Q: What does DFT (PBEsol) give for Sn2Zr3Sc (P-4m2) (remark: without LO-TO splitting)?
A: The ω_max(Γ) is 251 cm-1.

Task: estimate the hybrid DFT (HSE06) result for Pt3Ti2ZrSi3 (P3m1) (remark: without LO-TO splitting).
Answer: ω_max(Γ) 345 cm-1

Task: estimate the DFT (PBEsol) result for PtRbH2 (Cmcm) (remark: without LO-TO splitting).
Answer: ω_max(Γ) 1619 cm-1

Q: What does DFT (r2SCAN) give for Au3Pt2 (R-3m) (+1% biaxial strain in the (0001) plane) (remark: without LO-TO splitting)?
A: The ω_max(Γ) is 162 cm-1.

Task: estimate the EAM (force field) result for Al5PtTi2 (Cmmm) (remark: without LO-TO splitting).
Answer: ω_max(Γ) 302 cm-1

Q: What does PET-OMat-S (machine-learned potential) give for CuTi2Ge (P4/mmm) (on the lattice of Ti2CuSn) (remark: without LO-TO splitting)?
A: The ω_max(Γ) is 267 cm-1.

Task: estimate the DFT (r2SCAN) result for 2H-aluminium nitride (-0.75% biaxial strain in the (11-20) plane) (remark: without LO-TO splitting).
Answer: ω_max(Γ) 749 cm-1
In the lab, AlN (F-43m) shows a highest zone-centre phonon of 646 cm⁻¹ (film, infrared spectroscopic ellipsometry).

Task: estimate the GAM result for AlZnMg (F-43m) (remark: without LO-TO splitting).
Answer: ω_max(Γ) 260 cm-1

Q: What does DFT (PBEsol) give for Hg2Be2Se3Te (R3m) (remark: without LO-TO splitting)?
A: The ω_max(Γ) is 545 cm-1.

Task: estimate the hybrid DFT (HSE06) result for SnNiLa2 (R3m) (remark: without LO-TO splitting).
Answer: ω_max(Γ) 183 cm-1

Q: What does PET-MAD-S 1.6 (machine-learned potential) give for KTaF6 (potassium hexafluorotantalate(V)) (Fm-3m) (on the lattice of RbTaF6) (remark: without LO-TO splitting)?
A: The ω_max(Γ) is 668 cm-1.

Task: estimate the DFT (LDA) result for Ag2O (disilver oxide) (Fm-3m) (remark: without LO-TO splitting).
Answer: ω_max(Γ) 133 cm-1
As measured, Ag2O (Pn-3m) has a highest zone-centre phonon of 540 cm⁻¹ (powder, 300 K, far-infrared absorption).

Task: estimate the DFT (r2SCAN) result for La2AsTe (P4/mmm) (remark: without LO-TO splitting).
Answer: ω_max(Γ) 172 cm-1

Task: estimate the PET-MAD-S 1.6+D3(BJ) (machine-learned potential) result for Ag4NaCl5 (I4/mmm) (remark: without LO-TO splitting).
Answer: ω_max(Γ) 208 cm-1

Q: What does DFT (PBEsol) give for Al3IrRh2 (P4/mmm) (remark: without LO-TO splitting)?
A: The ω_max(Γ) is 416 cm-1.

Task: estimate the hybrid DFT (HSE06) result for ordered LaAs0.5Sb0.5 (P4/mmm) (remark: without LO-TO splitting).
Answer: ω_max(Γ) 154 cm-1

Task: estimate the DFT (PBEsol) result for PtRhFeV (Pmmm) (-0.5% uniaxial strain along [001]) (remark: doubtful; without LO-TO splitting).
Answer: ω_max(Γ) 230 cm-1

Task: estimate the DFT (PBEsol) result for W3Ta2Nb (Amm2) (remark: without LO-TO splitting).
Answer: ω_max(Γ) 246 cm-1

Q: What does PET-OMAD-S (machine-learned potential) give for WC-type ZrS (P-6m2) (-1% biaxial strain in the (10-10) plane) (remark: without LO-TO splitting)?
A: The ω_max(Γ) is 338 cm-1.

Q: What does DFT (PBEsol) give for scheelite LuNbO4 (I41/a) (-0.5% biaxial strain in the (001) plane) (remark: without LO-TO splitting)?
A: The ω_max(Γ) is 786 cm-1.

Task: estimate the DFT (PBEsol) result for PbCdAg2S2Se2 (Fmm2) (+2.4% shear strain between [100] and [010]) (remark: without LO-TO splitting).
Answer: ω_max(Γ) 265 cm-1

Q: What does hybrid DFT (HSE06) give for TaPt2 (Cmcm) (-1.5% uniaxial strain along [100]) (remark: without LO-TO splitting)?
A: The ω_max(Γ) is 192 cm-1.

Q: What does hybrid DFT (HSE06) give for InNiPd (P4/nmm) (on the lattice of PdNiGe) (remark: without LO-TO splitting)?
A: The ω_max(Γ) is 303 cm-1.

Q: What does HSE06+D3 give for rhombohedral dibismuth tritelluride (-3.6% uniaxial strain along [1-100]) (remark: without LO-TO splitting)?
A: The ω_max(Γ) is 152 cm-1.
As measured, unstrained Bi2Te3 (rhombohedral, R-3m) has a highest zone-centre phonon of 133 cm⁻¹ (300 K, Raman).